DFT-LDA predicts that LiLuNiSi (F-43m) has a volume of 13.5 Å^3/atom.
HSE predicts that ordered Hf0.5Ti0.5WSi2 (Pmmm, No. 47) has a volume of 14.9 Å^3/atom.
MACE-MPA-0+D3(BJ) (machine-learned potential) predicts that GaAlO3 (Cmc2_1, No. 36) has a volume of 10.1 Å^3/atom.
HSE06+D3 gives C2H3As (Cmc2_1, No. 36) a volume of 15.2 Å^3/atom.
CHGNet 0.3.0 (machine-learned potential) gives CsAlSe2O8 (P-3m1, No. 164) (under 8 GPa pressure) a volume of 14.9 Å^3/atom.
r2SCAN-L predicts that Hf5Ta (P-62m) has a volume of 21.6 Å^3/atom.
GGA-PBEsol predicts that Fe3Co3Ni (I4mm) has a volume of 10.7 Å^3/atom.
rev-vdW-DF2 gives TeSe (P1, No. 1) (remark: doubtful: it relaxed to a cell whose proportions differ from the given one's by over 8%) a volume of 29.0 Å^3/atom.
r²SCAN gives ordered LuSc3Sb0.5As3.5 (Imm2, No. 44) (ε_[010] = -1%, uniaxial) a volume of 21.7 Å^3/atom.
r²SCAN predicts that Fe2PtNiN (P4/mmm, No. 123) (under 10 GPa pressure) has a volume of 10.8 Å^3/atom.
PET-OMAD-S (machine-learned potential) gives Li4ZrS4 (I-42m) a volume of 21.4 Å^3/atom.
PET-MAD-S 1.6 (machine-learned potential) predicts that Sc2FeRu3C2P2 (Cm, No. 8) has a volume of 13.2 Å^3/atom.
PET-OMat-S (machine-learned potential) gives CoPS (Pmn2_1, No. 31) a volume of 13.6 Å^3/atom.
MACE-MPA-0 (machine-learned potential) gives Ta3WTi2C6 (P-3m1, No. 164) (ε_[11-20] = -0.5%, uniaxial) a volume of 10.7 Å^3/atom.
MACE-MPA-0 (machine-learned potential) gives B19 TiPt (Pmma) (+3% uniaxial strain along [010]) a volume of 15.8 Å^3/atom. As measured, unstrained TiPt (Pm-3m) has a volume of 16.26 Å³/atom (diffraction).
MS0 gives Ti4CoPt (P4/mmm, No. 123) a volume of 15.2 Å^3/atom.